First-principles data

formula; space group; case; theory; remark; ionization potential (IP) [eV]; experiment
AlGaO3; R3c; (11-20) surface plane, 9.8 Å slab; HSE06@PBE; -; 8.4; -
ordered Cd0.5Zn0.5Te; P3m1; (11-20) surface plane, 8.8 Å slab; DFT-PBEsol; -; 5.4; -
Cd4As2S; P3m1; (11-20) surface, 6.7 Å film; DFT-PBE; -; 5.1; -
ordered Ga0.5Al0.5P0.5Sb0.5; R3m; (11-20) surface plane, 4.1 Å slab; DFT-PBEsol; -; 5.4; -
AgNO2; Imm2; sheet, 3 layers; HSE06@PBE; -; 7.5; -
wurtzite CSi; -; (10-10) surface plane, H-passivated thin film, t = 5.4 Å; HSEsol; -; 5.7; -
PPbTe3; -; As_P center in a sheet, substituted fraction x = 1/6; HSE06@PBE; -; 5.5; -
marcasite-type As2Ru; -; (010) surface plane, 12.3 Å slab; DFT-PBEsol; -; 5.1; -
AgBrGaN; R3m; (11-20) surface plane, 10.0 Å slab; DFT (r2SCAN); -; 6.4; -
CdZnS2; P3m1; (11-20) surface, 3.9 Å film; DFT-PBE; -; 6.3; -
HfO2; P42/nmc; (100) surface plane, 12.4 Å slab; DFT-PBEsol; -; 5.4; -
In5NP2As2; R3m; (11-20) surface, 6.2 Å film; DFT-PBE; -; 4.9; -
wurtzite CdSe; P63mc; (10-10) surface plane, 11.4 Å slab; DFT (r2SCAN); -; 6.0; CdSe (wurtzite, P63mc): ionisation energy = 6.62 eV (photothreshold)
chalcopyrite MgN2Si; -; (110) surface plane, 4.9 Å slab; PBE+D3(BJ); -; 5.1; -
Bi3S4Sb3Se3Te2; -; isolated sheet; DFT-PBE; -; 5.5; -
GeS2; P42/nmc; sheet, 2 layers; DFT (r2SCAN); -; 5.9; -
Cd2Te3Zn; I-4m2; (100) surface plane, 9.0 Å slab; revPBE+D3(BJ); -; 5.1; -
ordered GeTe0.5Se0.5; -; isolated sheet; SCAN; -; 4.5; -
Se2Zr; P21/c; (100) surface plane, 6.4 Å slab; hybrid DFT (HSE06); -; 5.4; Se2Zr (P-3m1): ionisation energy = 6.12 eV (single crystal, (001) face, photoemission)
rutile (O2Ti); -; (001) surface plane, 5.9 Å slab; vdW-DF; -; 6.8; ionisation energy = 7.36 eV (single crystal, (001) face, photoelectron spectroscopy)
As3Bi2Br3In2; -; isolated sheet; DFT (r2SCAN); doubtful; 5.7; -
In3SSe2; -; isolated sheet; DFT-PBE; doubtful; 6.0; -
NbO4Y; P21; (100) surface plane, 15.6 Å slab; DFT-PBEsol; -; 6.9; -
Zn3S2Se; Cc; (010) surface, 5.7 Å film; PBE+D3; -; 5.9; -
GaIn2SSe2; -; isolated sheet; DFT (LDA); -; 6.1; -
vacancy-ordered double perovskite Cl6Cs2Pb; -; (110) surface plane, 3.8 Å slab; HSE06@PBE; -; 8.2; -
ordered In0.5Ga0.5Se; P63mc; isolated sheet, 3 layers thick; DFT (LDA); doubtful; 5.8; -
AlN4Sc2Y; R3m; (11-20) surface plane, 7.9 Å slab; DFT-PBE; -; 3.2; -
Li2LuCl5; I4/m; (100) surface, 12.1 Å film; DFT-PBE; -; 7.2; -
Cl2Sr; Pnnm; (100) surface plane, 13.2 Å slab; DFT-PBEsol; -; 7.5; -
Cu2S; -; (001) thin film, thickness: approx. 8 Å; DFT (LDA); -; 5.0; -
ordered In0.2Ga0.8Sb; R3m; (11-20) surface plane, 4.4 Å slab; DFT-PBEsol; -; 4.8; -